Calculated properties

Within PBE, GeZr4O10 (#139) is found to have a calculated energy gap of 0.26 eV.
Within PBE, Na3As-type Na3Sb (P = 1 GPa) is found to have a calculated energy gap of 0.57 eV. Experiment gives Na3Sb (α, P63/mmc) at ambient pressure a band gap of 1.1 eV.
Within GW (G0W0 from PBE), ordered Ga0.5Al0.5N (#123) is found to have a calculated energy gap of 1.97 eV.
NbTaCN (#123) (+2.4% (001) biaxial strain) was studied in PBE, where its calculated energy gap equals 0.00 eV.
PbSi2 (#12) was studied in vdW-DF-C09, where its calculated energy gap equals 0.00 eV.
CdCaO2 (#123) was studied in PW91+U, where its calculated energy gap equals 0.00 eV. When Cd0.5Ca0.5O (alloy, Fm-3m) is measured, the optical gap is 2.83 eV.
Within HSE06@PBE, 2H-WSe2 (+4.5% (0001) biaxial strain) is found to have a calculated energy gap of 1.06 eV. When unstrained WSe2 (2H, P63/mmc) is measured, the band gap is 1.2 eV (bulk, indirect).
BaSrHgP2 (P3m1) was studied in PBEsol, where its calculated energy gap equals 0.00 eV.
Within rev-vdW-DF2, SnTiSr2O6 (#83) (-0.75% (110) biaxial strain) is found to have a calculated energy gap of 2.34 eV.
Within PBEsol, AlCdZr4C2 (#187) (-1.5% (0001) biaxial strain) is found to have a calculated energy gap of 0.00 eV.
YSrNa3Se4 (#215) (lattice fixed to that of Na3CaYSe4) was studied in HSE06@PBE, where its calculated energy gap equals 3.37 eV.
Within PBE+D4, ordered Mg0.25Zn0.75O (#156) (uniaxial [0001] strain of -3%) is found to have a calculated energy gap of 1.18 eV. Measurements on Mg0.25Zn0.75O (alloy, P63mc) find a band gap of 3.83 eV (film, optical absorption).
Within PBE+D3(BJ), NaSbSTe (#25) is found to have a calculated energy gap of 0.00 eV.
B2NAs (#164) was studied in PBEsol, where its calculated energy gap equals 0.00 eV.
InGa4Sb5 (R3m) was studied in r2SCAN (remark: doubtful: the gap is so narrow that the bands may be crossed or inverted), where its calculated energy gap equals 0.04 eV.
Ge3Si3N8 (R-3m) (+1.5% biaxial strain in the (0001) plane) was studied in rSCAN, where its calculated energy gap equals 2.81 eV.
Within HSE06, AlScLa2O6 (#123) is found to have a calculated energy gap of 4.33 eV.
AlGaInP3 (#156) was studied in HSEsol, where its calculated energy gap equals 1.95 eV.
ordered Ba0.5Sr0.5HfO3 (#123) was studied in HSE06@PBE, where its calculated energy gap equals 5.45 eV.
Within HSE06, α-Sn is found to have a calculated energy gap of 0.00 eV. As measured, Sn (Fd-3m) has a band gap of 0.0 eV (α, 300 K).
Within PBEsol, Hf2TiSiO8 (I-4m2) (+2.4% uniaxial strain along [110]) is found to have a calculated energy gap of 3.81 eV.
Ga6SbPSe4 (#12) (lattice fixed to that of Ga6SbPTe4) was studied in PBE, where its calculated energy gap equals 0.00 eV.
A 2D form of ordered Mg0.5Cd0.5I1.25Cl0.75 (under an in-plane biaxial strain of +4%) was studied in HSE06, where its calculated energy gap equals 3.42 eV.
NbWO4 (#65) (P = 10 GPa) was studied in AM05+U, where its calculated energy gap equals 0.00 eV.